Task: estimate the r2SCAN+U result for FeMnLiO3 in No. 8.
Answer: E_f -1.9 eV/atom

Task: estimate the r2SCAN+U result for V9Ti3MgO16(10-11) in No. 166 (remark: may be polar).
Answer: E_surf 1.7 J m⁻²

Q: What does r2SCAN+U give for ZrNiMgO4 in No. 3 (remark: the magnetic order is undecided)?
A: The highest magnetic moment on any atom is 1.66 μ_B, the spontaneous magnetization is 0.06 T and the energy change from FM to the most stable non-FM ordering is -101 meV per magnetic atom.

Q: What does r2SCAN meta-GGA give for SnFe4V2Ge in No. 123?
A: The bulk elastic modulus is 164 GPa.

Q: What does r2SCAN meta-GGA give for CrY6Ge in No. 12?
A: The calculated electronic band gap is 0.0 eV.

Q: What does r2SCAN+rVV10 give for Zn3TeSe2O4 in P21?
A: The E_f is -1.1 eV/atom.

Q: What does r2SCAN meta-GGA give for Ca3Mg2As2S2 in R-3m?
A: The E_f is -1.7 eV/atom.

Q: What does r2SCAN+DMFT at 600 K with a fixed double counting, paramagnetic give for ZrCoPdIn in F-43m (double counting: fixed, bands: r2scan, kelvin: 600)?
A: The paramagnetic DMFT band gap is 0.0 eV, the largest screened local moment along one axis from paramagnetic DMFT is 0.90 μ_B and the max. local √⟨m_z²⟩ (DMFT) is 1.55 μ_B.

Q: What does r2SCAN+rVV10 give for NiF2 in Pbcn?
A: The shear modulus μ is 47 GPa and the Young's modulus is 125 GPa.
In the lab, NiF2 (P42/mnm) shows a shear modulus of 45.2 GPa (single crystal, Voigt-Reuss-Hill average of measured single-crystal constants).

Q: What does r2SCAN meta-GGA give for Ga3Cr2Si in No. 63?
A: The calculated electronic band gap is 0.0 eV.

Q: What does r2SCAN+U+rVV10 give for FeZrF7 in Fddd?
A: The E_f is -3.4 eV/atom.

Q: What does r2SCAN+rVV10 give for IrAsO5 in No. 18 (remark: the magnetic order is undecided)?
A: The highest magnetic moment on any atom is 0.26 μ_B, the spontaneous magnetization is 0.05 T, the magnitude of the spin polarization at the Fermi level is 11 % and the energy change from FM to the most stable non-FM ordering is 0.0 meV per magnetic atom.

Q: What does r2SCAN meta-GGA give for PbPd9 in No. 65 (remark: the magnetic order is undecided)?
A: The highest magnetic moment on any atom is 0.31 μ_B, the spontaneous magnetization is 0.00 T, the magnitude of the spin polarization at the Fermi level is 0.00 % and the energy change from FM to the most stable non-FM ordering is -2 meV per magnetic atom.

Task: estimate the DD-r2SCANH result for NaN3 in R-3m.
Answer: calculated electronic band gap 7.8 eV

Q: What does r2SCAN meta-GGA give for RuCrBa2O6 in No. 187?
A: The bulk elastic modulus is 120 GPa.

Task: estimate the r2SCAN+rVV10 result for the (0001) surface of Sr3As4O12Br2 in P-3.
Answer: E_surf 0.1 J m⁻²